DFT results

According to HSE06, AuCuHgLa (Amm2) (1/1 superlattice) has a computed band gap of 0.0 eV.
According to PBEsol+SOC, HfPd (P4/nmm) has a computed band gap of 0.0 eV.
At the HSE06 level, GeNSr (P4/nmm) shows a computed band gap of 0.0 eV.
According to HISS, MnNi5 (Amm2) has a computed band gap of 0.0 eV.
At the mBEEF level, Ir3Nb (P63/mmc) shows a computed band gap of 0.0 eV.
At the LDA level, SbSn (Pmma) (3/3 superlattice) shows a computed band gap of 0.0 eV. As measured, SbSn (phase not stated) has a band gap of 0 eV (a metal, no gap).
According to PBE0, BiCs2PdSb (Amm2) (1/1 superlattice) has a computed band gap of 1.8 eV.
According to OFR2, W has a computed band gap of 0.0 eV. Experiment gives it a band gap of 0 eV (a metal, no gap).
According to HISS, hcp Al (P63/mmc) has a computed band gap of 0.0 eV. Experiment gives Al (Fm-3m) a band gap of 0 eV (a metal, no gap).
At the HSE06 level, Cd4SeTe3 (P3m1) shows a computed band gap of 1.2 eV.
At the r²SCAN level, CoAlGe (P4/nmm) shows a computed band gap of 0.0 eV.
At the HSE06 level, Fe2Ga (P-3m1) shows a computed band gap of 0.0 eV.
At the HSE06 level, orthorhombic perovskite BaO3Ti shows a computed band gap of 3.6 eV. Experiment gives BaO3Ti (P4mm) a band gap of 3.3 eV (n-type).
According to M08-HX, AgPRb2 (Cmcm) has a computed band gap of 3.3 eV.
According to GGA-PBEsol, Ag2LaY (Fm-3m) has a computed band gap of 0.0 eV.
According to GGA-PBEsol, Co2La2NiPt (Pmna) (2/2 superlattice) has a computed band gap of 0.0 eV.